Calculated properties

Crystal & Space group & Case & Method & Remark & Mean atomic volume [A^3/atom] & measured \\
\hline
As$_2$NiO$_6$ & P$\bar{3}$1m & -1% isotropic strain within the (0001) plane & DFT-PBE & - & 10.0 & - \\
MoO$_9$W$_2$ & Cmmm & - & SevenNet-l3i5 (machine-learned potential) & - & 15.6 & - \\
B1 ClLi & - & +3% isotropic strain within the (111) plane & DFT-PBE & - & 18.0 & unstrained ClLi (Fm-3m): volume 17.00 Å³/atom (diffraction) \\
Al$_4$AsP$_2$Sb & Cm & - & DFT-PBE & - & 23.7 & - \\
Co$_6$Dy$_3$Sn$_5$ & Immm & - & DFT-PBE & - & 18.4 & - \\
GeBiGa3Te7 & P3m1 & - & DFT (LDA) & - & 26.8 & - \\
AlGa$_5$N$_6$ & P31m & +0.75% isotropic strain within the (0001) plane & PET-OMat-S+D3(BJ) (machine-learned potential) & - & 11.5 & - \\
BiLa$_4$Sb & Cmmm & - & DFT-PBE & - & 33.7 & - \\
HfZrSi2O8 & I-4m2 & +1.2% uniaxial strain along [100] & DFT-PBEsol & - & 10.9 & - \\
Au$_3$Bi$_2$K$_3$ & P$\bar{6}$m2 & - & r2SCAN+D3(BJ) & - & 28.9 & - \\
Cr3Ir & Pm-3n & - & DFT (LDA) & doubtful & 11.9 & volume 12.71 Å³/atom (diffraction) \\
AlSc$_3$Si & Pm$\bar{3}$m & - & DFT-r2SCAN & - & 24.6 & - \\